DFT results

Compound  Space group  System  experimental value  Theory  Remark  Result
H<sub>3</sub>O<sub>9</sub>P<sub>3</sub>Sb<sub>2</sub>  P-1, triclinic  -  volume = 13.85 Å³/atom (diffraction)  r2SCAN meta-GGA  -  volume 14.3 Å³ per atom
CuGaSTe  I2<sub>1</sub>2<sub>1</sub>2<sub>1</sub>, orthorhombic  -  -  r2SCAN shifted to the HSE06 gap  -  refractive index at long wavelengths 2.94; electronic permittivity 8.67; refractive index at 589 nm 3.36; birefringence at long wavelengths 0.038; birefringence at 589 nm 0.048; onset of direct absorption at 1 per μm 1.42 eV
CaF<sub>6</sub>Ir  C2/m, monoclinic  -  -  r2SCAN meta-GGA  -  net moment 0.00 μB per atom
HfNb2Co9  R-3m  -  -  r2SCAN meta-GGA  -  resistivity times mean free path along worst axis 16.7 ×10⁻¹⁶ Ω m²; spin polarisation of current 25 %
Cu<sub>2</sub>Ni  P-3m1, trigonal  -  -  r2SCAN meta-GGA  metallic, and in good metals electrons carry most of the heat  electronic thermal conductivity by Wiedemann Franz at 300 K 240 W/(m K); bulk over shear modulus 2.51; longitudinal sound speed 5.50 km/s; transverse sound speed 2.81 km/s; mean sound speed 3.15 km/s; Debye temperature 420 K; minimum lattice thermal conductivity 1.2 W/(m K)
Ca2Pd3ZnGe4  P-4m2  -  -  r2SCAN meta-GGA  -  electrons per atom (filled shells, Ge 4p) 3.2; band centre from the Fermi level (filled shells, Ge 4p) -3.08 eV
Pd5Bi3  Cmcm  -  -  r2SCAN meta-GGA  -  colour CIELAB (L*) 81; colour CIELAB (a*) 1; colour CIELAB (b*) 3; colour CIELAB (C*) 3
Ca<sub>2</sub>PdPt<sub>2</sub>  C2/c, monoclinic  -  -  r2SCAN meta-GGA  -  states at the Fermi level per eV per atom of its element (Ca 3d) 0.19; states at the Fermi level per eV per atom of its element (Pd 4d) 0.26; states at the Fermi level per eV per atom of its element (Pt 5d) 0.24
Fr<sub>2</sub>I<sub>6</sub>Pu  Fm-3m, cubic  -  -  r2SCAN+rVV10  -  distance to the next valence band of its spin 0.00 eV
Sc<sub>4</sub>Se<sub>3</sub>Zn  Cmmm, orthorhombic  -  -  r2SCAN meta-GGA  -  absorption of a small sphere in water (400 to 700 nm) 27 μm²/μm³; absorption of a small sphere in water (700 to 1350 nm) 8.8 μm²/μm³
Bi<sub>2</sub>CaO<sub>5</sub>  Pbca, orthorhombic  -  -  r2SCAN meta-GGA  -  elastic constant (C44) 31.0 GPa; elastic constant (C55) 50.2 GPa; elastic constant (C66) 50.5 GPa
C10H12Br2O4  P21/c  -  -  r2SCAN+rVV10  -  electrons per atom (filled shells, Br 4p) 5.1; band centre from the valence band top (filled shells, Br 4p) -1.16 eV
S<sub>3</sub>Se<sub>2</sub>SnY<sub>6</sub>  C2/m, monoclinic  Sn-119 Moessbauer spectrometry  -  r2SCAN meta-GGA  -  isomer shift against CaSnO3 or SnO2 (Sn) 1.91 mm/s; quadrupole splitting (Sn) -0.33 mm/s; field gradient Vzz (Sn) 3.90 ×10²¹ V/m²; field gradient's asymmetry (Sn) 0.30
LaN<sub>4</sub>Nb<sub>2</sub>Ni  Cmcm, orthorhombic  -  -  r2SCAN meta-GGA  -  energy of formation -1.13 eV per atom
GdPRu<sub>2</sub>Si  I4mm, tetragonal  -  -  r2SCAN meta-GGA  -  states at the Fermi level 0.32 per eV per atom
Na3YSc2Te6  C2/m  -  -  r2SCAN+rVV10 shifted to the HSE06 gap  -  refractive index at 589 nm (perpendicular to the ab plane) 2.80; refractive index at 589 nm (along b) 3.31; refractive index at 589 nm (along a) 3.31
BiMg<sub>2</sub>Pd  P4/mmm, tetragonal  -  -  r2SCAN meta-GGA  -  reflectance (450 nm) 67 %; reflectance (550 nm) 82 %; reflectance (633 nm) 85 %; reflectance (650 nm) 85 %
La5Ir4Sn10  P4/mbm  -  -  r2SCAN meta-GGA  -  nearest neighbours (Ir–Sn) 2.65 Å; nearest neighbours (La–Sn) 3.19 Å
As<sub>2</sub>FeHf<sub>3</sub>Sc<sub>3</sub>  P-62m, hexagonal  -  -  r2SCAN meta-GGA  -  log moment slope with log volume 1.03; hydrostatic bulk modulus 96.4 GPa
Ce2PaS6  Immm  -  -  r2SCAN meta-GGA  -  states at the Fermi level 0.65 per eV per atom
Au<sub>8</sub>Mn  I4/mmm, tetragonal  -  -  r2SCAN meta-GGA  -  states at the Fermi level 0.33 per eV per atom
Sm2Ru5Ga9  I4/mmm  -  -  r2SCAN meta-GGA  -  unscreened plasma energy of free electrons 2.33 eV; least unscreened plasma energy over polarisations 2.19 eV; lowest plasmon 17.05 eV; sunlight absorbed by an opaque piece 50 %; daylight through a 10 nm film 25 %; width of hyperbolic range 0.00 eV
Rb2AuAs  Cmcm  -  -  HSE06 hybrid DFT  -  theoretical least direct gap 1.55 eV; theoretical band gap with spin-orbit coupling 1.48 eV; theoretical least direct gap with spin-orbit coupling 1.48 eV
RaCoCm<sub>2</sub>S<sub>5</sub>  I4/mcm, tetragonal  -  -  r2SCAN meta-GGA  -  theoretical band gap with spin-orbit coupling 0.69 eV
Fr3SbH2  P-1  -  -  r2SCAN+rVV10  -  nearest neighbours (Sb–H) 1.74 Å; nearest neighbours (Fr–H) 3.13 Å
Y2ZnAs  Amm2  -  -  r2SCAN meta-GGA  -  electrons per atom (filled shells, As 4p) 4.0; band centre from the Fermi level (filled shells, As 4p) -3.48 eV
KRbS  Pnma, orthorhombic  -  -  r2SCAN+rVV10  -  gap slope with pressure 197 meV/GPa; theoretical gap slope with log volume -4.19 eV; theoretical least direct gap slope with log volume -4.19 eV; hydrostatic bulk modulus 21.3 GPa
B<sub>2</sub>Na<sub>2</sub>O<sub>10</sub>TeYb<sub>2</sub>  P2<sub>1</sub>/c, monoclinic  -  -  r2SCAN meta-GGA  -  energy of formation -2.51 eV per atom
F<sub>6</sub>Hg<sub>3</sub>O<sub>2</sub>Pu  Cmmm, orthorhombic  -  -  r2SCAN+rVV10  -  nearest neighbours (Hg–O) 2.01 Å; nearest neighbours (Pu–F) 2.16 Å; nearest neighbours (F–F) 2.36 Å
Au<sub>2</sub>Cs<sub>6</sub>O  P2<sub>1</sub>/c, monoclinic  -  -  r2SCAN meta-GGA  -  energy of formation -0.54 eV per atom
Ba4AsPI2  P2/m  -  -  r2SCAN+rVV10 shifted to the HSE06 gap  -  theoretical onset above band gap 0.05 eV; onset of direct absorption at 10 per μm 2.51 eV; direct absorption at 589 nm 5.5 per μm; efficiency of an ideal solar cell 0.5 μm thick by direct absorption 25.2 %
B<sub>4</sub>O<sub>9</sub>Sm<sub>2</sub>  P-1, triclinic  -  -  r2SCAN meta-GGA  -  volume 9.6 Å³ per atom